Ga2SeS [Pm, no. 6], free-standing 2D crystal, 2 layers / PBEsol+D3(BJ) / average electron effective mass 0.20 m0
BaMgCu2 [P63/mmc, no. 194] / SOGGA / computed band gap E_g 0.00 eV
YZr2Zn [P4mm], neutral Y vacancy, 32-atom cell / DFT-r2SCAN / average DOS within approximately ±0.4 eV of the Fermi level 0.937 states/eV per atom
TiNbCN [I41md, no. 109], (110) face, 9.2 Å film / DFT-r2SCAN / mean nearest-neighbour distance 2.067 Å / film thickness t from the outermost nuclear positions 7.774 Å / min. internuclear distance 1.995 Å
KPbIrH6 [P3m1, no. 156], Sn(Ir), 12.5% Sn / DFT-HSE06 / computed largest spacing between adjacent energy levels near the Fermi level 1.875 eV / computed E_LUMO − E_HOMO 0.000 eV
Mg2Pb3S4Se [R-3m, no. 166] / PET-MAD-S 1.6 (machine-learned potential) / bulk modulus 61 GPa
IrCu8 [I4/mmm], (110) surface, 10.8 Å film / DFT-r2SCAN / mean nearest-neighbour distance 2.501 Å / film thickness t from the outermost nuclear positions 8.945 Å / min. internuclear distance 2.480 Å
scheelite-type YVO4 [I41/a, no. 88] / DFT-HSE06 / ΔE_f -3.12 eV atom⁻¹
HfCoP [Pnma], neutral Hf-on-Co antisite, 24-atom cell / r2SCAN+rVV10 (remark: doubtful: the moment doesn't fit the electron count, so bands are partly filled on this k-mesh) / net magnetic moment of the simulation cell (spin only) 1.412 μB / largest atomic spin magnetic moment 0.696 μB
Ru2Cl5I [Amm2, no. 38], V(Cl)^0 (site 2 of 3), 32-atom cell / DFT (LDA) / average DOS within approximately ±0.4 eV of the Fermi level 0.787 states/eV per atom
Ti2MoAl [P4/mmm, no. 123] / r2SCAN+SOC / computed band gap E_g 0.00 eV
GaAlB2P4 [Pm, no. 6], V(P)^0 (site 2 of 4), 64-atom cell, from the pure elements / r2SCAN+rVV10 / ΔE_f 3.95 eV
Al7As4Sb3 [Imm2, no. 44] / DFT-HSE06 / computed largest spacing between adjacent energy levels near the Fermi level 1.415 eV / computed E_LUMO − E_HOMO 1.415 eV [experiment: Al7As4Sb3 (alloy, F-43m): band gap = 1.64 eV (film, photocurrent spectrum)]
Hf6In2N [P-3m1, no. 164] / PET-OMAD-S (machine-learned potential) / G_Hill 53.03 GPa / modulus of elasticity (Hill average) 138.3 GPa / single-crystal elastic constant C11 186.3 GPa / single-crystal elastic constant C12 82.54 GPa / single-crystal elastic constant C13 78.98 GPa / single-crystal elastic constant C33 204.0 GPa
MnIr4 [I4/m, no. 87] / SevenNet-l3i5 (machine-learned potential) (remark: not the ground state; without LO-TO splitting) / maximum zone-center phonon frequency (no LO-TO splitting) 222 cm⁻¹
Sr2ScZrO6 [P21/c, no. 14] / DFT-PBEsol / lowest zone-center optical phonon frequency (negative if imaginary) 83.78 cm⁻¹